First-principles data

Calculations on Cd3SeTe2 (space group P3m1) with DFT (PBEsol) (remark: without LO-TO splitting) yield a highest zone-center phonon of 179 cm⁻¹.
Calculations on BaCuSn<sub>3</sub> (space group I4mm) (biaxial ε<sub>∥</sub> = -0.5%, (100) plane) with r2SCAN meta-GGA (remark: without LO-TO splitting) yield a highest zone-center phonon of 169 cm⁻¹.
Calculations on Sc<sub>2</sub>S (space group P-3m1) with vdW-DF-cx (remark: without LO-TO splitting) yield a highest zone-center phonon of 346 cm⁻¹.
With r2SCAN meta-GGA, we obtain for MgZn4Se2Te3 (space group R3m) (+2% uniaxial strain along [1-100]) (remark: without LO-TO splitting) a highest zone-center phonon of 300 cm⁻¹.
With SevenNet-0 (machine-learned potential), we obtain for K<sub>3</sub>H<sub>2</sub>F (space group I4/mmm) (remark: without LO-TO splitting) a highest zone-center phonon of 610 cm⁻¹.
With rigid-ion Morse (force field), we obtain for Mg<sub>2</sub>Si<sub>2</sub>GeO<sub>8</sub> (space group C2) (remark: without LO-TO splitting) a highest zone-center phonon of 938 cm⁻¹.
Calculations on TaPd (space group P4/nmm) with EAM (force field) (remark: doubtful: it relaxed to a cell whose proportions differ from the given one's by over 8%; without LO-TO splitting) yield a highest zone-center phonon of 163 cm⁻¹.
Calculations on 3R-molybdenum diselenide with GFN1-xTB (tight binding) (remark: doubtful: it relaxed to a cell whose proportions differ from the given one's by over 8%; without LO-TO splitting) yield a highest zone-center phonon of 290 cm⁻¹. In experiments on MoSe2 (bilayer, P63/mmc), the highest zone-centre phonon is 354 cm⁻¹ (few layers, 2 layers, 4 K, near-resonant Raman).
With r2SCAN meta-GGA, we obtain for Rb<sub>2</sub>HgGeSe<sub>4</sub> (space group I-42m) (biaxial ε<sub>∥</sub> = -1.5%, (100) plane) (remark: without LO-TO splitting) a highest zone-center phonon of 270 cm⁻¹.
With HSE06+D3(BJ), we obtain for ZrSn<sub>2</sub>Se<sub>6</sub> (space group R-3) (remark: without LO-TO splitting) a highest zone-center phonon of 263 cm⁻¹.
With r2SCAN meta-GGA, we obtain for RbAu<sub>3</sub>Si (space group R3m) (biaxial ε<sub>∥</sub> = +0.5%, (11-20) plane) (remark: without LO-TO splitting) a highest zone-center phonon of 307 cm⁻¹.
Calculations on CaIrRuSi<sub>2</sub> (space group I-4m2) (with the lattice vectors of CaIrRuGe<sub>2</sub>) with r2SCAN meta-GGA (remark: without LO-TO splitting) yield a highest zone-center phonon of 362 cm⁻¹.
With HSE06+D3, we obtain for PNO<sub>2</sub>F<sub>6</sub> (space group Cmmm) (at a pressure of 0.5 GPa) (remark: without LO-TO splitting) a highest zone-center phonon of 2606 cm⁻¹.
With r2SCAN+rVV10, we obtain for CoPtSe4 (space group P2/m) (-1.5% uniaxial strain along [010]) (remark: without LO-TO splitting) a highest zone-center phonon of 285 cm⁻¹.
With DFT (PBEsol), we obtain for BeZnS<sub>2</sub> (space group Pmn2<sub>1</sub>) (remark: without LO-TO splitting) a highest zone-center phonon of 588 cm⁻¹.
Calculations on Ti<sub>2</sub>Pt (space group I4/mmm) with r2SCAN meta-GGA (remark: without LO-TO splitting) yield a highest zone-center phonon of 330 cm⁻¹.